Calculated properties

crystal & symmetry & functional & result & lab value \\
\hline
tetragonal Mn2RhPt2 & I4mm & GGA-PBE & calculated density 13.97 g/cc; energy above the lowest-energy combination of other phases 39 meV atom⁻¹; cohesive energy Ec 5.26 eV/atom; density of states at the Fermi energy 0.86 per eV per atom & - \\
A-type Pr2O3 & P-3m1 & the Hubbard-I limit (on PBEsol, with multiplets scaled to measurement) & valence state of the f-block ion (Hubbard-I limit) 3; energy to transfer an electron from the valence band to the f shell (Hubbard-I) 5.7 eV & - \\
hexagonal Rb2HfS3 & P63/mcm & r2SCAN+rVV10 & ΔEf -1.7 eV/atom & - \\
tetragonal CsAgI2 & I-42d & r2SCAN+rVV10 & calculated density 5.03 g/cc; energy above the lowest-energy combination of other phases 30 meV atom⁻¹; cohesive energy Ec 2.73 eV/atom & - \\
tetragonal CaMgBeN2 & P4/nmm & r2SCAN+rVV10 & net magnetic moment μ 0.0 μB/atom & - \\
tetragonal RbNaO & P4/nmm & r2SCAN meta-GGA & ΔEf -1.2 eV/atom & - \\
monoclinic In2Ti3TeO12 & C2 & r2SCAN meta-GGA & calculated density 5.59 g/cc; energy above the lowest-energy combination of other phases 30 meV atom⁻¹; cohesive energy Ec 5.49 eV/atom & - \\
beta-FeB & Pnma & GGA-PBE & volume 8 A^3/atom & volume = 8.23 Å³/atom (300 K, diffraction) \\
cubic Cs2RbBiF6 & Fm-3m & r2SCAN, from the elastic constants & longitudinal sound velocity vl (polycrystalline average) 2.82 km s⁻¹; polycrystalline shear wave velocity vs 1.19 km s⁻¹; ΘD (elastic) 93 K & - \\
monoclinic K3SiCl6 & C2/m & r2SCAN+rVV10 & computed E_gap 4.5 eV & - \\
monoclinic Fe3CrO6 & Pc & HSE06 hybrid DFT & computed E_gap 3.2 eV & - \\
rhombohedral AgCrS2 & R3m & r2SCAN meta-GGA & shear elastic modulus 32 GPa; Young's modulus 86 GPa & - \\
monoclinic Ta3SI7 & Cm & r2SCAN+rVV10 & net magnetic moment μ 0.0 μB/atom & - \\
trirutile-type NiTa2O6 & - & r2SCAN+U & computed E_gap 3.4 eV & - \\
monoclinic SiAs & - & HSE06 hybrid DFT & computed E_gap 1.8 eV & band gap = 1.45 eV (powder, diffuse reflectance) \\
orthorhombic TlTaS3 & Pnma & r2SCAN meta-GGA & computed Eg^dir 0.74 eV & optical gap = 0.78 eV (at an unstated temperature) \\
monoclinic Cs8Co2S5Br3 & Cm & r2SCAN meta-GGA & volume 39 A^3/atom & - \\
triclinic Cs2Zn3N2S & P-1 & r2SCAN meta-GGA & calculated density 4.30 g/cc; energy above the lowest-energy combination of other phases 67 meV atom⁻¹; cohesive energy Ec 2.71 eV/atom & - \\
BaCaHg2O4 & R-3m & HSEsol & computed Eg^dir 4.04 eV; calculated density 6.74 g/cc; energy above the lowest-energy combination of other phases 53 meV atom⁻¹ & - \\
beta-MnO2 & P42/mnm & a Pourbaix diagram (r2SCAN+U, with tabulated energies of ions and oxides) & maximum percentage of non-O, non-H atoms lost to dissolution or gas evolution at pH 0 from 1.23 to 1.8 V 100 %; PBR based on oxygen-containing solid products at the largest decomposition driving force (pH 0, 1.23 to 1.8 V) 0.0; largest thermodynamic driving force for aqueous decomposition at pH 0 over the 1.23 to 1.8 V potential window 0.23 eV/atom & - \\
rhombohedral Mn3Rh4As & R-3m & r2SCAN+rVV10 & calculated density 9.78 g/cc; cohesive energy Ec 5.09 eV/atom; density of states at the Fermi energy 0.186 per eV per atom & - \\
tetragonal NbI4Cl & I4 & r2SCAN+rVV10 & volume 38 A^3/atom & - \\
monoclinic Cd2(CN2)F2 & P2/m & GGA-PBEsol & net magnetic moment μ 0.0 μB/atom & - \\
tetragonal Ir3Sn & I4/mmm & r2SCAN meta-GGA & shear elastic modulus 131 GPa; Young's modulus 341 GPa & - \\